Computed values

As2GaIn2Sb (P3m1)
functional: DFT (r2SCAN)
average DOS within approximately ±0.2 eV of the Fermi level: 0.049 states/eV per atom

FeNiPdPt (Pmmm)
functional: BLYP
average DOS within approximately ±0.2 eV of the Fermi level: 0.956 states/eV per atom
average vF: 3.012 10⁵ m/s
spin polarization near EF: -58.41 %
max. atomic spin moment ms: 3.109 μ_B

CrN2Nb (P-6m2)
functional: DFT (PBEsol)
average DOS within approximately ±0.2 eV of the Fermi level: 0.666 states/eV per atom
average vF: 2.296 10⁵ m/s
spin polarization near EF: 40.59 %
max. atomic spin moment ms: 0.540 μ_B

CaP2Ru2 (I4/mmm)
functional: DFT (r2SCAN)
average DOS within approximately ±0.2 eV of the Fermi level: 0.257 states/eV per atom

rhombohedral Cr2Se3 (R-3), +2.4% biaxial strain in the (0001) plane, other dimensions held
functional: DFT (PBE)
remark: doubtful
average DOS within approximately ±0.2 eV of the Fermi level: 0.148 states/eV per atom
spin polarization near EF: 97.23 %

ReSe4W (P-6m2)
functional: PBE+D3(BJ)
average DOS within approximately ±0.2 eV of the Fermi level: 0.559 states/eV per atom

Mo2N5Zr3 (R-3m)
functional: optB88-vdW
average DOS within approximately ±0.2 eV of the Fermi level: 0.492 states/eV per atom

NbReGe2Si2 (Cm), -0.5% biaxial strain in the (001) plane
functional: DFT (PBEsol)
average DOS within approximately ±0.2 eV of the Fermi level: 0.239 states/eV per atom
strain-induced change in total energy: 1.025 meV/atom
average of the two in-plane principal stresses (tension taken as positive): -2.142 GPa

ordered Ge0.5Sn0.5Ta2C2 (Imm2)
functional: DFT (PBEsol)
average DOS within approximately ±0.2 eV of the Fermi level: 0.628 states/eV per atom

TaPtS4, sheet, +1.5% biaxial strain in its plane
functional: DFT (PBE)
average DOS within approximately ±0.2 eV of the Fermi level: 0.547 states/eV per atom
strain-induced change in total energy: 4.320 meV/atom
mean normal membrane stress (tension positive): 1.248 N/m

Bi2FeO6Ru (R3)
functional: LDA+U
average DOS within approximately ±0.2 eV of the Fermi level: 0.668 states/eV per atom
spin polarization near EF: -2.94 %
max. atomic spin moment ms: 3.985 μ_B

HfTa (Cmmm), applied [001]–[010] shear of +3%
functional: LAK
average DOS within approximately ±0.2 eV of the Fermi level: 1.554 states/eV per atom
average vF: 3.993 10⁵ m/s

Co (Fm-3m)
functional: PW91
average DOS within approximately ±0.2 eV of the Fermi level: 1.143 states/eV per atom
average vF: 3.767 10⁵ m/s
spin polarization near EF: -74.06 %
max. atomic spin moment ms: 1.681 μ_B
measured: Co (cubic close-packed (fcc), nanocrystalline, Fm-3m): ordered moment 1.8 μB (film, 21.6 nm, for Co, 300 K, SQUID magnetometry)

Sn4P3 (R-3m)
functional: DFT (LDA)
remark: doubtful
average DOS within approximately ±0.2 eV of the Fermi level: 0.324 states/eV per atom

CGe3 (P3m1), applied [1-100]–[0001] shear of +1.5%
functional: GFN1-xTB (tight binding)
average DOS within approximately ±0.2 eV of the Fermi level: 0.112 states/eV per atom
strain-induced change in total energy: 0.480 meV/atom
shear component of the stress tensor: 0.558 GPa

V4ZrCN4 (R3m), at 7.5 GPa
functional: DFT (r2SCAN)
average DOS within approximately ±0.2 eV of the Fermi level: 0.632 states/eV per atom

FePt (Pm-3m)
functional: DFT (PBEsol)
remark: not the ground state
average DOS within approximately ±0.2 eV of the Fermi level: 1.416 states/eV per atom
average vF: 3.017 10⁵ m/s
spin polarization near EF: -81.32 %
max. atomic spin moment ms: 3.037 μ_B
measured: FePt (P4/mmm): ordered moment 2.8 μB (for Fe)

body-centered cubic magnesium
functional: DFT (PBE)
average DOS within approximately ±0.2 eV of the Fermi level: 0.430 states/eV per atom
energy relative to hcp: 31.06 meV/atom

Co3Ga2Sn2 (Cm)
functional: DFT (PBE)
average DOS within approximately ±0.2 eV of the Fermi level: 0.890 states/eV per atom
spin polarization near EF: -36.47 %
max. atomic spin moment ms: 0.996 μ_B

AlCl6Na2Tl (P4/mmm)
functional: DFT (PBEsol)
average DOS within approximately ±0.2 eV of the Fermi level: 0.077 states/eV per atom

Pb2Ga2Te5 (P-3m1)
functional: MS2
average DOS within approximately ±0.2 eV of the Fermi level: 0.381 states/eV per atom

C2TaTi (Pmmn), uniaxial strain ε = +1.6% along [100]
functional: DFT (r2SCAN)
average DOS within approximately ±0.2 eV of the Fermi level: 0.285 states/eV per atom
strain-induced change in total energy: 4.542 meV/atom
longitudinal stress in uniaxial tension (+) or compression (−): 8.313 GPa

BaO3W (Pm-3m)
functional: DFT (PBEsol)
average DOS within approximately ±0.2 eV of the Fermi level: 0.329 states/eV per atom
G_VRH: 99.42 GPa
Young's modulus E in the Hill approximation: 257.4 GPa
c11: 400.5 GPa
c12: 112.6 GPa
c44: 77.30 GPa

Ga3Zn (Pm-3m)
functional: DFT (PBEsol)
average DOS within approximately ±0.2 eV of the Fermi level: 0.331 states/eV per atom
average vF: 15.40 10⁵ m/s